Computed values

| Formula | Space group | System | Method | Remark | Result | expt. |
|---|---|---|---|---|---|---|
| GeHfO₄ | P2₁ | - | DFT (r2SCAN) | - | average electron effective mass 0.71 m₀ | - |
| SnCdO₂ (tin cadmium oxide) | P4mm | - | PBE+D3(BJ) | - | E_form -1.02 eV atom⁻¹ | - |
| Ge₂Ga₂Se₅ | P3̄m1 | - | rev-vdW-DF2 | - | average DOS within approximately ±0.2 eV of the Fermi level 0.182 states/eV per atom | - |
| Ti | Fm-3m | - | CHGNet 0.3.0 (machine-learned potential) | - | V/N 17.4 Å³ per atom | Ti (P63/mmc): volume = 17.64 Å³/atom (diffraction) |
| B1 tantalum(IV) carbide | - | - | MS2 | - | average DOS within approximately ±0.2 eV of the Fermi level 0.308 states/eV per atom; mean carrier speed at the Fermi energy 9.778 10⁵ m/s | - |
| intermetallic Fe₂Pt₃Ni₃ | P4̄m2 | - | PET-OMat-S (machine-learned potential) | - | VRH shear modulus G 88.45 GPa; aggregate Young's modulus Y (VRH) 196.8 GPa; elastic stiffness c11 160.5 GPa; elastic stiffness c12 54.80 GPa; elastic stiffness c13 41.04 GPa; elastic stiffness c33 167.5 GPa | - |
| B₂NAs | C2/m | under biaxial strain of -3% in the (001) plane, other dimensions fixed | rVV10 | - | average DOS within approximately ±0.2 eV of the Fermi level 0.113 states/eV per atom; strain energy 17.97 meV per atom; mean in-plane normal stress in the tension-positive convention -8.883 GPa | - |
| ordered WS₁.₅Se₀.₅ | - | isolated sheet | DFT-LDA | - | calculated band gap E_g 1.87 eV | - |
| Ga₂B₂N₃P | Pmm2 | - | rev-vdW-DF2 | - | V/N 13.6 Å³ per atom | - |
| ordered Na₀.₅Li₀.₅TaO₃ | Pmm2 | - | DFT (PBEsol) | - | V/N 12.3 Å³ per atom | - |
| ordered NiGe₀.₅Si₀.₅ | P4/mmm | - | DFT-LDA | doubtful: it relaxed to a cell whose proportions differ from the given one's by over 8% | calculated band gap E_g 0.00 eV | - |
| ordered Mg₀.₂₅Zn₀.₇₅O | Pmm2 | uniaxial strain ∥ [100]: +1.6%, transverse dimensions constant | DFT (PBEsol) | doubtful | harmonic mean of the directional hole effective masses 0.601 m₀ | - |